DFT results

rhombohedral Cr2GaC [No. 160] by PET-OMat-S (machine-learned potential) => volume 11.2 A^3/atom
tetragonal AgAl3 [No. 129] by r²SCAN => volume 16.3 A^3/atom
monoclinic TiVO4 [No. 11] by MACE-MPA-0+D3(BJ) (machine-learned potential) => volume 16.4 A^3/atom
orthorhombic Mo3Ga4 [No. 71] by SevenNet-0 (machine-learned potential) => volume 15.3 A^3/atom
B19 TiPt by GGA-PBEsol => volume 15.1 A^3/atom; vs measured: TiPt (Pm-3m): volume 16.26 Å³/atom (diffraction)
tetragonal SrRuSn3 [No. 107] by r²SCAN+SOC => volume 25.9 A^3/atom
orthorhombic La3Pd3Ge [No. 44] by r²SCAN => volume 24.8 A^3/atom
Sr3MgIn2 [P2/m] by MACE-MPA-0 (machine-learned potential) => volume 34.7 A^3/atom
hexagonal La3RuIn [No. 194] by GGA-PBEsol => volume 28.6 A^3/atom
rhombohedral Ni3Sn4 [No. 166] by SevenNet-0 (machine-learned potential) => volume 18.8 A^3/atom; vs measured: Ni3Sn4 (C2/m): volume 17.86 Å³/atom (diffraction)
monoclinic Ca3Ag6Sn4Si2 [No. 12] by PET-MAD-S 1.6 (machine-learned potential) => volume 22.7 A^3/atom
tetragonal Y2InGaAl4 [No. 123] by GGA-PBEsol => volume 19.6 A^3/atom
K2CuSb [Cmcm] by HSE => volume 33.0 A^3/atom
orthorhombic Cu7Zn2Ga2 [No. 44] by r²SCAN => volume 12.8 A^3/atom
hexagonal Ti12AlCd3P2 [No. 174] by rMS-RPBEl => volume 17.2 A^3/atom
monoclinic Sr3RhC3P2N [No. 6] by GGA-PBEsol => volume 20.4 A^3/atom
NaLi2AgIn2Ga2S8 [C2] by r²SCAN => volume 22.8 A^3/atom
SrY2Te4 [Cmcm] by HSE => volume 34.4 A^3/atom
monoclinic Pd4CuIn [No. 12] by PET-MAD-S 1.6 (machine-learned potential) => volume 15.2 A^3/atom
Mg6Sc6Zr2Ti [Fmmm] by SevenNet-0 (machine-learned potential) => volume 23.1 A^3/atom
triclinic Ta10IrPd [No. 2] by r²SCAN+SOC => volume 17.3 A^3/atom
hexagonal Sc6IrTe2 [No. 189] by GGA-PBEsol => volume 21.4 A^3/atom
monoclinic Mg2AlNb6C3 [No. 8] by vdW-DF3-opt2 => volume 15.3 A^3/atom
hexagonal La2AuZnSi2 [No. 187] by PET-OMAD-S (machine-learned potential) => volume 22.2 A^3/atom
AsP2S6 [P-31m] by r²SCAN+rVV10 => volume 19.0 A^3/atom
monoclinic Ta4Ru5Co [No. 12] by GGA-PBEsol => volume 14.8 A^3/atom
Hf3PAs [Cmcm] by PET-OMat-S (machine-learned potential) (remark: doubtful: it relaxed to a cell whose proportions differ from the given one's by over 8%) => volume 19.6 A^3/atom
monoclinic Mn4FeNi5 [No. 12] by GGA-PBEsol => volume 11.7 A^3/atom
monoclinic Al5Ga3Sb4As4 [No. 8] by HSE => volume 26.6 A^3/atom
monoclinic Au2CuAgS8 [No. 3] by PET-OMat-S (machine-learned potential) => volume 20.6 A^3/atom
monoclinic Sc8RuCu2 [No. 12] by r²SCAN => volume 20.2 A^3/atom
monoclinic Rh5Cu [No. 12] by r²SCAN+D3(BJ)-ATM => volume 13.4 A^3/atom